WC predicts that Cl substituting for S in Cs4SnS4 in P-43m (1 in 16) (remark: doubtful: it includes the strain energy of another functional's geometry) has a substitutional energy of -0.70 eV.
PBE gives HfGe2Si3N8 in Cm, No. 8 a density of 6.150 g/cm3, an average nearest-neighbor distance ⟨d_NN⟩ of 1.886 Å, a unit cell dimension a of 10.05 Å, a cell parameter along the b axis of 5.833 Å, a c of 5.850 Å and a β (conventional cell) of 125.0 deg.
PBE+D3 gives ZnSnBr6 in R3, No. 146 (remark: without LO-TO splitting) a highest optical phonon frequency at Γ of 215 cm-1.
PBE predicts that marcasite-type RuSb2 in Pnnm, No. 58 has a unit cell dimension a of 6.019 Å, a cell parameter along the b axis of 6.743 Å and a c of 3.224 Å. Measurements on it find a = 5.951, b = 6.674, c = 3.179 Å (X-ray diffraction, on the paper's own axes).